First-principles data

Compound; Symmetry; System; Theory; Remark; V/N [Å3/atom]; observed
chalcopyrite AgInSe2; I-42d; -; rSCAN; -; 28.0; volume 27.27 Å³/atom (diffraction)
Ag4Mg5In; P4/mmm; -; DFT (PBEsol); -; 18.7; -
rhombohedral manganese cobalt telluride MnCo4Te6; R-3; -1% (0001) biaxial strain; DFT (PBEsol); not the ground state; 18.4; -
hexagonal Ta6SiC2; P-6; -; DFT (PBEsol); -; 14.0; -